- InGa₂NAs₂ (Imm2, No. 44): r²SCAN cell parameter a 3.806 Å, lattice parameter b 3.894 Å, lattice parameter c 16.19 Å, theoretical density 5.786 g/cc, avg. NN distance rNN 2.282 Å, shortest N nearest-neighbour distance 2.116 Å
- TaAlSi (Fdd2, No. 43): r²SCAN cell parameter a 4.967 Å, lattice parameter b 8.828 Å, lattice parameter c 8.399 Å, theoretical density 8.513 g/cc, avg. NN distance rNN 2.617 Å
- InGa₂BSb₄ (Pm, No. 6), under biaxial strain of +1% in the (001) plane: r²SCAN cell parameter a 7.481 Å, lattice parameter b 4.281 Å, lattice parameter c 7.444 Å, theoretical density 5.592 g/cc, avg. NN distance rNN 2.516 Å, shortest In nearest-neighbour distance 2.735 Å
- In₄SSe (C2/m, No. 12), under biaxial strain of +2% in the (001) plane: r²SCAN cell parameter a 13.36 Å, lattice parameter b 4.165 Å, lattice parameter c 6.979 Å, theoretical density 5.861 g/cc, avg. NN distance rNN 2.872 Å, shortest Se nearest-neighbour distance 2.932 Å
- Ca₂BiSb₂ (Immm, No. 71), under biaxial strain of -1.2% in the (100) plane: r²SCAN cell parameter a 4.415 Å, lattice parameter b 7.669 Å, lattice parameter c 8.886 Å, theoretical density 5.880 g/cc, avg. NN distance rNN 3.190 Å, shortest Sb nearest-neighbour distance 3.058 Å
- MoNi2 (C2/c): GGA-PBEsol cell parameter a 7.769 Å, lattice parameter b 4.383 Å, lattice parameter c 4.946 Å, theoretical density 9.909 g/cc, avg. NN distance rNN 2.524 Å, angle β between the conventional lattice vectors a and c 121.9 degrees
- ZrCoNiSi2 (I-4m2), +1% uniaxial strain along [001]: r²SCAN cell parameter a 3.748 Å, lattice parameter c 9.686 Å, theoretical density 6.470 g/cc, avg. NN distance rNN 2.379 Å, shortest Ni nearest-neighbour distance 2.248 Å, first-shell Ni bond distance (max.) 2.248 Å
- V10InGa (C2/m), -2% biaxial strain in the (100) plane: r²SCAN cell parameter a 8.840 Å, lattice parameter b 6.071 Å, lattice parameter c 6.427 Å, theoretical density 7.036 g/cc, avg. NN distance rNN 2.469 Å, shortest Ga nearest-neighbour distance 2.675 Å
- In₃AlAs₂Sb₂ (Pmm2, No. 25), ε_[010] = +2%, uniaxial: r²SCAN cell parameter a 4.394 Å, lattice parameter b 4.506 Å, lattice parameter c 12.30 Å, theoretical density 5.213 g/cc, avg. NN distance rNN 2.671 Å, shortest Sb nearest-neighbour distance 2.686 Å
- cubic KTaO₃: r²SCAN cell parameter a 3.990 Å, theoretical density 7.006 g/cc, avg. NN distance rNN 2.160 Å, shortest O nearest-neighbour distance 1.995 Å, first-shell O bond distance (max.) 1.995 Å; vs measured: a = 3.988 Å (cubic perovskite), density = 7.012 g/cm³ (cubic perovskite)
- W₂Nb (Cmcm, No. 63), under biaxial strain of -2.4% in the (100) plane: r²SCAN cell parameter a 3.265 Å, lattice parameter b 13.32 Å, lattice parameter c 4.425 Å, theoretical density 15.90 g/cc, avg. NN distance rNN 2.719 Å, shortest Nb nearest-neighbour distance 2.750 Å
- In2GaAs2Sb (P3m1): r²SCAN cell parameter a 4.323 Å, lattice parameter c 10.65 Å, theoretical density 5.497 g/cc, avg. NN distance rNN 2.591 Å, shortest Ga nearest-neighbour distance 2.460 Å, first-shell Ga bond distance (max.) 2.593 Å
- Ga₂SSe₂ (Imm2, No. 44): r²SCAN cell parameter a 3.834 Å, lattice parameter b 11.39 Å, lattice parameter c 5.553 Å, theoretical density 4.511 g/cc, avg. NN distance rNN 2.304 Å
- CuSbS (Pmn21): GGA-PBEsol cell parameter a 3.658 Å, lattice parameter b 5.122 Å, lattice parameter c 6.073 Å, theoretical density 6.344 g/cc, avg. NN distance rNN 2.410 Å
- 2H-WSe2 (P63/mmc): HSE06+D3 cell parameter a 3.266 Å, lattice parameter c 13.13 Å, theoretical density 9.357 g/cc, avg. NN distance rNN 2.514 Å, shortest W nearest-neighbour distance 2.514 Å, first-shell W bond distance (max.) 2.514 Å; vs measured: a = 3.29, c = 12.95 Å (hexagonal), density = 9 g/cm³ (hexagonal)
- CsNaMoCl₆ (P312, No. 149): r²SCAN cell parameter a 6.830 Å, lattice parameter c 7.624 Å, theoretical density 2.504 g/cc, avg. NN distance rNN 2.559 Å
- GaAl4PAs4 (Imm2), at 6 GPa: r²SCAN cell parameter a 3.898 Å, lattice parameter b 19.48 Å, lattice parameter c 5.506 Å, theoretical density 4.037 g/cc, avg. NN distance rNN 2.370 Å, shortest Ga nearest-neighbour distance 2.344 Å
- YScInN₃ (I4mm, No. 107), under biaxial strain of +1.6% in the (001) plane: r²SCAN cell parameter a 3.387 Å, lattice parameter c 13.89 Å, theoretical density 6.059 g/cc, avg. NN distance rNN 2.253 Å, first-shell Sc bond distance (max.) 2.395 Å, lattice strain Δd/d0 of the (001) planes -1.236 %
- Sr₃BeN₂O (P4/mmm, No. 123): r²SCAN cell parameter a 3.771 Å, lattice parameter c 8.460 Å, theoretical density 4.360 g/cc, avg. NN distance rNN 2.094 Å
- In3AlP4 (Amm2): r²SCAN cell parameter a 4.098 Å, lattice parameter b 8.199 Å, lattice parameter c 11.59 Å, theoretical density 4.223 g/cc, avg. NN distance rNN 2.462 Å
- Ga₅AlP₄Sb₂ (Pmm2, No. 25): r²SCAN cell parameter a 4.014 Å, lattice parameter b 12.06 Å, lattice parameter c 5.679 Å, theoretical density 4.489 g/cc, avg. NN distance rNN 2.419 Å
- CsRbTeF₆ (P3, No. 143), under biaxial strain of -0.5% in the (0001) plane: r²SCAN cell parameter a 6.623 Å, lattice parameter c 4.429 Å, theoretical density 4.539 g/cc, avg. NN distance rNN 2.245 Å, shortest Te nearest-neighbour distance 1.975 Å, first-shell Te bond distance (max.) 2.155 Å
- LiAs3O8 (C2/m): r²SCAN cell parameter a 7.928 Å
- bismuthinite (Bi2S3) (Pnma), -1.6% uniaxial strain along [001]: r2SCAN+D3(BJ) cell parameter a 11.41 Å, lattice parameter b 3.997 Å, lattice parameter c 10.90 Å, theoretical density 6.870 g/cc, avg. NN distance rNN 2.660 Å, shortest Bi nearest-neighbour distance 2.614 Å; vs measured: Bi2S3 (Pnma): a = 11.322 Å (powder X-ray diffraction, on the paper's own axes); unstrained Bi2S3 (bismuthinite, Pnma): density = 6.81 g/cm³ (calculated from cell, X-ray)